## Na3Sr3GaP4 [P63mc]
DFT-HSE06 results
theoretical least direct gap: 1.41 eV

## copper magnesium tin selenide [I-4]
DFT-HSE06 results
theoretical least direct gap: 1.10 eV
density: 5.00 g/cm³
energy above competing phases: -2 meV/atom
measured: Cu2MgSnSe4 (tetragonal, I-42m): density 5.197 g/cm³ (polycrystal, calculated from X-ray cell)

## KAu(SO4)2 [C2/c]
DFT-HSE06 results
theoretical least direct gap: 3.24 eV

## geikielite (magnesium metatitanate)
PBE0 results
theoretical least direct gap: 6.16 eV
density: 3.92 g/cm³
energy above competing phases: -10 meV/atom
measured: band gap 3.7 eV (298 K), density 3.91 g/cm³ (298 K)

## MnGaSbO5 [Pbam]
r2SCAN+U results
theoretical least direct gap: 0.78 eV

## germanium(IV) sulfide [Ibam]
DFT-HSE06 results
theoretical least direct gap: 3.13 eV

## ZnInAsS [R3m]
r2SCAN+rVV10 results
theoretical least direct gap: 0.47 eV

## ordered Mg0.6Hg0.4Se [C2]
r2SCANh results
theoretical least direct gap: 2.05 eV
theoretical band gap with spin-orbit coupling: 1.95 eV
density: 5.28 g/cm³
energy above competing phases: 11 meV/atom

## Pb5Bi2Te8 [P-3m1]
DFT-HSE06 results
theoretical least direct gap: 0.95 eV

## potassium vanadium trioxide [Pbcm]
DFT-HSE06 results
theoretical least direct gap: 4.65 eV
measured: band gap 3.1 eV (powder, 295 K, diffuse reflectance)

## scheelite-type SrMoO4 [I41/a]
DFT-HSE06 results
theoretical least direct gap: 5.24 eV

## CuRuO4 [Cmmm]
DFT-HSE06 results
theoretical least direct gap: 1.47 eV
density: 6.13 g/cm³
energy above competing phases: 175 meV/atom

## ScAlCO [R-3m]
PBE0 results
theoretical least direct gap: 3.14 eV
density: 3.59 g/cm³
energy above competing phases: 13 meV/atom

## Bi2O2(TeO3) [Aem2]
DFT-HSE06 results
theoretical least direct gap: 3.36 eV
measured: band gap 3.21 eV

## BaSr2Y6O12 [P-6]
DFT-HSE06 results
theoretical least direct gap: 4.43 eV

## YAlSe3 [Pm]
DFT-HSE06 results
theoretical least direct gap: 2.56 eV

## defect chalcopyrite CdAl2Te4 [I-4]
HSE06+D3 results
theoretical least direct gap: 2.66 eV
theoretical band gap with spin-orbit coupling: 2.17 eV
density: 5.23 g/cm³
energy above competing phases: -25 meV/atom
measured: density 5.1 g/cm³ (defect chalcopyrite, structure assignment uncertain)

## InAl2P3 [Cc]
r2SCANh results
theoretical least direct gap: 2.61 eV
theoretical band gap with spin-orbit coupling: 2.40 eV
density: 3.30 g/cm³
energy above competing phases: 4 meV/atom

## KTlGeS3 [C2/m]
DFT-HSE06 results
theoretical least direct gap: 2.84 eV

## K4ZnBi2 [C222_1]
DFT-HSE06 results
theoretical least direct gap: 0.98 eV

## Cu4TiS4 [I-42m]
r2SCANh results
theoretical least direct gap: 2.57 eV
density: 4.60 g/cm³
energy above competing phases: -60 meV/atom

## IrP3O9 [P-1]
DFT-HSE06 results
theoretical least direct gap: 4.28 eV

## LiNdCl4 [I4_1/a]
DFT-HSE06 results
remark: 4f levels left out
theoretical least direct gap: 6.00 eV

## CaZn4O5 [P3m1]
DFT-r2SCAN results
theoretical least direct gap: 0.89 eV